We ran HSE06+D3 on La4FeSb2Se10 [Pbcm] (remark: D3 may have made this false; in its own antiferromagnetic order) and found that its magnetization M is 0.00 μB/atom. We ran DFT (LDA) on gadolinium monosilicide (GdSi) [Pnma, #62] (remark: in its own antiferromagnetic order) and found that its magnetization M is 0.00 μB/atom. When it is measured, the saturation moment per atom is 3.65 μB (single crystal, in a saturating field, 4.2 K, pulsed-field magnetization up to 40 T). When Gd1 Pt2 [Fd-3m, #227] is calculated with revPBE (remark: in its own antiferromagnetic order), the magnetization M is 0.00 μB/atom. Experiment gives it a net moment of 2.33 μB/atom (roughly, by magnetic measurements). We ran DFT-PBEsol on CuV2S4 [Fd-3m] (remark: in its own antiferromagnetic order) and found that its magnetization M is 0.00 μB/atom. We ran DFT-PBEsol on dicobalt boride (Co2B) [I4/mcm, #140] and found that its magnetization M is 0.61 μB/atom. In the lab, it shows a net moment of 0.54 μB/atom (at a low temperature, by magnetometry, on a single crystal). We ran r²SCAN+D4 on dioptase (CuSiO3·H2O) (remark: in its own antiferromagnetic order) and found that its magnetization M is 0.00 μB/atom. When manganese(II) tungstate (MnWO4) [P2/c, #13] is calculated with vdW-DF2 (remark: in its own antiferromagnetic order), the magnetization M is 0.00 μB/atom. When CaCu5-type lanthanum pentanickel is calculated with revPBE+D3, the magnetization M is 0.23 μB/atom. We ran LAK on C3 Fe7 [Pnma, #62] and found that its magnetization M is 1.72 μB/atom. We ran optB88-vdW on alpha-TiPt and found that its magnetization M is 0.00 μB/atom. We ran DFT-PBE on B2 cobalt monoaluminide and found that its magnetization M is 0.00 μB/atom. We ran BLYP on monoclinic bismuth manganese trioxide [C2/c, #15] (remark: in its own antiferromagnetic order) and found that its magnetization M is 0.00 μB/atom. Experimentally, it has a saturation moment per atom of 0.784 μB (monoclinic distorted perovskite, magnetization).